DFT results

TM gives Ru$_{2}$TaGe (Fm$\bar{3}$m, cubic) a mean atomic volume of 14.6 A^3/atom.
rev-vdW-DF2 predicts that TaSiP (P4/nmm, tetragonal) has a mean atomic volume of 15.2 A^3/atom.
GGA-PBEsol predicts that GaIn$_{3}$NSb$_{3}$ (Pm, monoclinic) has a mean atomic volume of 27.2 A^3/atom.
rVV10 predicts that orthorhombic Sb$_{2}$Se$_{3}$ (Pnma, orthorhombic) has a mean atomic volume of 28.8 A^3/atom. As measured, it has a volume of 27.09 Å³/atom (diffraction).
AM05 predicts that ordered HgSe$_{0.75}$S$_{0.25}$ (Amm2, orthorhombic) (-1.5% uniaxial strain along [010]) has a mean atomic volume of 28.8 A^3/atom.
HSE predicts that Bi$_{2}$Sr$_{2}$O$_{2}$Te$_{3}$ (C2/m, monoclinic) has a mean atomic volume of 28.6 A^3/atom.
HSE predicts that La$_{2}$Gd$_{2}$ON$_{3}$ (Pm, monoclinic) has a mean atomic volume of 16.5 A^3/atom.
MACE-MPA-0 (machine-learned potential) gives Cd5Mn3Se4Te4 (R3m) (remark: not the ground state) a mean atomic volume of 31.9 A^3/atom.
LDA gives Cs$_{2}$P$_{2}$SO$_{5}$ (Imm2, orthorhombic) a mean atomic volume of 21.3 A^3/atom.
HSE predicts that InLiS$_{2}$ (P$\bar{3}$m1, trigonal) has a mean atomic volume of 18.8 A^3/atom. In the lab, InLiS2 (Pna21) shows a volume of 22.43 Å³/atom (diffraction).
r2SCAN+D3(BJ) predicts that YSF (Pnma, orthorhombic) (-2% biaxial strain in the (001) plane) has a mean atomic volume of 19.6 A^3/atom. Experimentally, unstrained YSF (P63/mmc) has a volume of 19.88 Å³/atom (diffraction).
r²SCAN gives ordered TiGe$_{0.5}$Si$_{1.5}$ (P4/nmm, tetragonal) a mean atomic volume of 14.6 A^3/atom.
B3PW91 gives Zr₂Ir₂BiSb (P-4m2) a mean atomic volume of 21.6 A^3/atom.
rigid-ion Morse (force field) predicts that TiAl$_{2}$MgO$_{6}$ (R$\bar{3}$, rhombohedral) has a mean atomic volume of 10.0 A^3/atom.
LDA predicts that Zn$_{3}$CuIr$_{2}$ (Cmmm, orthorhombic) has a mean atomic volume of 12.7 A^3/atom.
GGA-PBEsol gives HfVAl2 (I4/mmm) a mean atomic volume of 16.1 A^3/atom.
r²SCAN gives SrH$_{4}$O$_{2}$Cl$_{2}$ (C2/m, monoclinic) a mean atomic volume of 17.2 A^3/atom. Experimentally, SrH4O2Cl2 (C2/c) has a volume of 13.43 Å³/atom (300 K, diffraction).
PBE0+SOC gives BiGaF6 (R-3) (+1% biaxial strain in the (11-20) plane) a mean atomic volume of 16.8 A^3/atom.
LDA gives GaInNa$_{2}$H$_{4}$ (Amm2, orthorhombic) a mean atomic volume of 14.8 A^3/atom.
r²SCAN gives RuMn$_{2}$Si (F$\bar{4}$3m, cubic) (remark: doubtful: the run may have ended in a false, metastable or unconverged electronic or spin state) a mean atomic volume of 13.3 A^3/atom.
r2SCAN+SOC gives NbRu2Al (Fm-3m) (-1.6% uniaxial strain along [001]) a mean atomic volume of 14.5 A^3/atom. When unstrained NbRu2Al (Fm-3m) is measured, the volume is 14.43 Å³/atom (diffraction).
rigid-ion Morse (force field) gives ilmenite-type ZnSiO$_{3}$ (at 5 GPa) a mean atomic volume of 8.9 A^3/atom. When ZnSiO3 (C2/c) at ambient pressure is measured, the volume is 11.05 Å³/atom (diffraction).
GGA-PBEsol predicts that AlHg$_{3}$La (I4mm, tetragonal) (-0.5% biaxial strain in the (001) plane) has a mean atomic volume of 23.3 A^3/atom.
HSE gives MgTl$_{2}$GeS$_{4}$ (I$\bar{4}$2m, tetragonal) a mean atomic volume of 24.9 A^3/atom.